Simulation summary

LC-ωPBE predicts that Ga2AlN3 (space group I-4m2) has a calculated smallest valence-to-conduction band gap at the same k-point of 9.296 eV. When Ga2AlN3 (alloy, P63mc) is measured, the band gap is 4.09 eV (film, photoluminescence peak).

GW (G0W0@PBEsol) predicts that ScAs3Se6 (space group R3m) has a calculated smallest valence-to-conduction band gap at the same k-point of 0.959 eV.

HISS+SOC gives CdSe (space group P21/m) (at a pressure of 1.5 GPa) a calculated smallest valence-to-conduction band gap at the same k-point of 1.525 eV. Experimentally, CdSe (hexagonal, P63mc) at ambient pressure has a band gap of 1.8 eV.

hybrid DFT (HSE06) predicts that PbSi3Ge4 (space group Pm) has a calculated smallest valence-to-conduction band gap at the same k-point of 0.744 eV.

WC gives KScSSe (space group P3m1) a calculated smallest valence-to-conduction band gap at the same k-point of 2.171 eV.

hybrid DFT (HSE06) gives RbScMgBr6 (space group P312) a calculated smallest valence-to-conduction band gap at the same k-point of 4.754 eV.

DFT (r2SCAN) predicts that ZnV2O6 (space group Amm2) (+2% biaxial strain in the (001) plane, other dimensions held) has a calculated smallest valence-to-conduction band gap at the same k-point of 2.066 eV. Measurements on unstrained ZnV2O6 (C2/m) find a smallest direct gap of 2.6 eV (powder, diffuse reflectance).

DFT (LDA) gives LiNbO3-type ZnGeO3 (space group R3c) (+5.4% shear deformation between [1-100] and [11-20]) a calculated smallest valence-to-conduction band gap at the same k-point of 1.751 eV.

hybrid DFT (HSE06) gives MgCd3Se2Te2 (space group P3m1) (at 8 GPa) a calculated smallest valence-to-conduction band gap at the same k-point of 1.618 eV.

r2SCAN+D3(BJ)-ATM gives Ca4Ta2O9 (space group P63/m) a calculated smallest valence-to-conduction band gap at the same k-point of 5.208 eV.

DD-PBE0+SOC gives GeBi2Te4 (space group R-3m) (-1.5% uniaxial strain parallel to [0001]) (remark: doubtful: the gap is so narrow that the bands may be crossed or inverted) a calculated smallest valence-to-conduction band gap at the same k-point of 0.099 eV. Measurements on unstrained GeBi2Te4 (R-3m) find a band gap of 0.2 eV (0 K).

DD-PBE0 gives BaSrCdMoO6 (space group F-43m) (in the unit cell of BaSrZnMoO6) a calculated smallest valence-to-conduction band gap at the same k-point of 4.122 eV.

hybrid DFT (HSE06) predicts that KRhS2 (space group R-3m) (on the lattice of AgRhS2) has a calculated smallest valence-to-conduction band gap at the same k-point of 1.472 eV.

hybrid DFT (HSE06) predicts that OsGe (space group P213) has a calculated smallest valence-to-conduction band gap at the same k-point of 0.993 eV.

DD-PBE0 predicts that Li3PSSe3 (space group Cm) has a calculated smallest valence-to-conduction band gap at the same k-point of 3.680 eV.

DD-RSH-CAM predicts that Li2BaZrO4 (space group I-42m) has a calculated smallest valence-to-conduction band gap at the same k-point of 7.392 eV.

r2SCAN+rVV10 gives SrLa2SnO6 (space group R3) a calculated smallest valence-to-conduction band gap at the same k-point of 4.541 eV.

hybrid DFT (HSE06) gives CdBe5S4Te2 (space group P3m1) a calculated smallest valence-to-conduction band gap at the same k-point of 2.075 eV and an orientationally averaged effective hole mass (harmonic average) of 0.355 m0.

DFT-PBEsol predicts that SrBeSbH (space group P3m1) (+1.5% uniaxial strain parallel to [0001]) has a calculated smallest valence-to-conduction band gap at the same k-point of 2.076 eV.

hybrid DFT (HSE06) predicts that ordered Cd0.6Hg0.4Se (space group I-4m2) (-1% uniaxial strain parallel to [100]) has a calculated smallest valence-to-conduction band gap at the same k-point of 0.684 eV, an E(ε) − E(0) of 0.429 meV per atom and a uniaxial stress (tension positive) of -0.470 GPa.

revPBE0 predicts that AlSCl (space group P3m1) (+0.5% uniaxial strain parallel to [1-100]) has a calculated smallest valence-to-conduction band gap at the same k-point of 5.973 eV.

mTASK predicts that SrCoO6Br (space group P312) (in the unit cell of SrCoO6I) has a calculated smallest valence-to-conduction band gap at the same k-point of 2.064 eV.

WC gives ScCuOTe (space group P4/nmm) a calculated smallest valence-to-conduction band gap at the same k-point of 0.862 eV.

hybrid DFT (HSE06) gives Sc4La3BiO12 (space group P1) a calculated smallest valence-to-conduction band gap at the same k-point of 4.697 eV.

mTASK gives 4H-SnS2 ((0001)-plane biaxial strain: +4.5%) a calculated smallest valence-to-conduction band gap at the same k-point of 2.160 eV. In experiments on unstrained SnS2 (CdI2 type (C6), P-3m1), the smallest direct gap is 2.88 eV (direct transition, optical absorption).

hybrid DFT (HSE06) gives BaClBr (space group P4/nmm) a calculated smallest valence-to-conduction band gap at the same k-point of 5.975 eV.

r2SCAN0+SOC predicts that ordered ZnS0.25Se0.5Te0.25 (space group I-42m) (uniaxially strained by -3% along [001], zero transverse strain) has a calculated smallest valence-to-conduction band gap at the same k-point of 3.345 eV, an E(ε) − E(0) of 6.124 meV per atom and a uniaxial stress (tension positive) of -2.842 GPa.

evGW0@r2SCAN predicts that PdHgF6 (space group R-3) has a calculated smallest valence-to-conduction band gap at the same k-point of 4.548 eV.

evGW@r2SCAN gives Sc3In2GaN6 (space group P3m1) (+3.38% shear deformation between [1-100] and [0001]) a calculated smallest valence-to-conduction band gap at the same k-point of 2.325 eV.

WC gives SrZrO3 (space group R-3c) a calculated smallest valence-to-conduction band gap at the same k-point of 3.676 eV.

HSE06+D3(BJ) predicts that Ti2ZrS4Se2 (space group P3m1) (-0.5% biaxial strain in the (0001) plane) (remark: doubtful) has a calculated smallest valence-to-conduction band gap at the same k-point of 0.631 eV.

HLE17 predicts that ordered Mg0.5Cd0.5Se0.5S0.5 (space group Pmm2) has a calculated smallest valence-to-conduction band gap at the same k-point of 1.810 eV.